First-principles data

PBE predicts that a (110) thin film of KSF (about 12 Å thick, with Br for the outermost F) has a VBM depth below vacuum of 4.07 eV.
PBEsol predicts that a (010) slab of Ti3NbCN3 [#8] (4.5 Å film) has a density of electronic states g(E) within roughly 0.2 eV on either side of the Fermi level of 0.485 states/eV per atom.
Experimentally, Sn (I41/amd) has a volume of 27.06 Å³/atom (298 K, diffraction). PBEsol gives BC8 elemental tin an atomic volume of 31.2 A^3/atom.
PBEsol predicts that the neutral point defect v(Ta) in TaVC2 [#123] (32-atom cell, from the pure elements) has an E_form of 5.28 eV.
When TaS2 (P-3m1) is measured, the work function is 5.2 eV. PBEsol gives a two-dimensional crystal of 1T-tantalum disulphide [#164] (2 layers) a workfunction of 5.19 eV.
As measured, the (110) surface of GaP (F-43m) has a surface energy of 1.9 J/m² (zinc-blende, (110) face). MACE-MPA-0 (machine-learned potential) gives a (110) slab of zinc-blende gallium monophosphide [#216] (7.8 Å film) a γ_surf of 0.72 J/m^2.
In the lab, GeO2 (P42/mnm) shows a band gap of 4.68 eV (rutile, 10 K, optical absorption). HSE06@PBE predicts that rutile germanium(IV) oxide has a calculated bandgap of 3.76 eV.
PBEsol gives the (010) surface of SnSi5 [Imm2] (5.9 Å film, hydrogen-capped) a γ (relative to bulk and molecular H2) of 0.181 J/m^2.